formula & symmetry & system & method & remark & result & expt. \\
\hline
WMnRaO₆ & P312 & under an applied pressure of 6 GPa & HSE12s & - & calculated VBM–CBM gap 3.59 eV & - \\
YbLiTe₂ & R3̄m & - & HSE06 & - & elastic stiffness constant C13 22.37 GPa; elastic stiffness constant C33 58.21 GPa; elastic stiffness constant C44 17.11 GPa; VRH Poisson's ratio 0.257; v_L (polycrystal) 3.193 km s⁻¹; shear sound speed (polycrystalline) 1.825 km s⁻¹ & - \\
PtCo4In & P-6m2 & - & PBEsol & - & volume per atom 12.9 Å³/atom & - \\
beta-acetonitrile (C₂H₃N) & Cmc2₁ & under an applied pressure of 2 GPa & rVV10 & - & m_e* 1.04 m0 & - \\
ZrCuP₂ & P4/nmm & under an applied pressure of 6 GPa & PBEsol & - & volume per atom 14.1 Å³/atom & - \\
Pt2NiAl3 & P-4m2 & - & PET-OMat-S (machine-learned potential) & without LO-TO splitting & highest-frequency Γ mode without LO–TO splitting 337 1/cm & - \\
Sn3ZnS4 & Pm-3m & - & LDA+SOC & - & density of electronic states g(E) within roughly 0.2 eV on either side of the Fermi level 0.215 states/eV per atom & - \\
Mn₂GeAl & P4/mmm & - & HLE17 & - & net spin moment 1.46 Bohr magnetons per atom & - \\
AlGa₄InN₆ & P3 & - & LDA & - & ΔH_f -0.78 eV/atom & - \\
Pd₅Co & R32 & under an applied pressure of 12 GPa & PBEsol & - & calculated VBM–CBM gap 0.00 eV & - \\
Zn₂SrK₂S₄ & C2/m & - & PBEsol & - & crystal density 3.162 g/cm3; ⟨d_NN⟩ 2.585 Å; lattice parameter a 15.55 Å; lattice constant b 3.985 Å; unit-cell edge length c 7.828 Å; lattice angle β of the conventional cell 113.1 ° & - \\
cubic perovskite CdCsF₃ & - & - & r2SCAN+rVV10 & - & m_e* 0.42 m0 & - \\
BeHg₂PbTe₄ & R3m & - & r2SCAN & - & m_e* 0.41 m0 & - \\
ordered CsHgBrI₁.₅Cl₀.₅ & Pm & - & r2SCAN & doubtful & hole effective mass m_h* harmonically averaged over directions 1.925 m0 & - \\
BeMn2Se2Te & P3m1 & - & PBEsol & not the ground state & elastic stiffness constant C44 13.01 GPa; maximum site-projected spin moment 4.313 μ_B; VRH Poisson's ratio 0.352; v_L (polycrystal) 3.997 km s⁻¹; shear sound speed (polycrystalline) 1.909 km s⁻¹; Debye temperature Θ_D from the average sound velocity 221.9 K & - \\
In₂O₃ & C2/m & ε_biax = +3% in the (001) plane & r2SCAN & - & lattice parameter a 14.11 Å; lattice constant b 3.409 Å; unit-cell edge length c 8.079 Å; crystal density 7.249 g/cm3; ⟨d_NN⟩ 2.125 Å; shortest center-to-vertex distance in the In coordination polyhedron 2.081 Å & unstrained In2O3 (bcc, Ia-3): density 7.18 g/cm³ \\
NiAg₂GeSe₄ & I4̄ & FM & LDA & - & calculated VBM–CBM gap 0.00 eV & - \\
C2H9N4O4Bi & Cc & - & r2SCAN+rVV10 & - & volume per atom 9.3 Å³/atom & - \\
CdAs2 & I4122 & +1.6% biaxial strain in the (100) plane, other dimensions held & r2SCAN & - & calculated VBM–CBM gap 0.47 eV & unstrained CdAs2 (tetragonal, I4122): band gap 1.0 eV \\
ordered ScZr₀.₅Ti₀.₅Co₂ & P4/mmm & (100)-plane biaxial strain: +3.6%, cell clamped out of plane & r2SCAN+rVV10 & doubtful & density of electronic states g(E) within roughly 0.2 eV on either side of the Fermi level 0.399 states/eV per atom; spin polarisation in the vicinity of the Fermi level 60.67 %; maximum site-projected spin moment 1.385 μ_B; strain energy per atom 33.96 meV atom⁻¹; average in-plane stress (tensile positive) 9.252 GPa & - \\
Li3AuCl4 & R3m & - & HSE06 & - & volume per atom 21.9 Å³/atom & - \\
NiPt₄Fe₅ & Pmmm & - & EAM (force field) & - & volume per atom 12.5 Å³/atom & - \\
InF₃ & R3̄c & ε_biax = -1% in the (0001) plane & PBEsol & doubtful: the pseudopotential, basis or grid may have caused an error & volume per atom 14.7 Å³/atom & unstrained InF3 (R-3c): volume 15.19 Å³/atom (diffraction) \\
ZrIrCo & Imma & -1% biaxial strain in the (010) plane & PET-OMat-S (machine-learned potential) & - & volume per atom 15.2 Å³/atom & - \\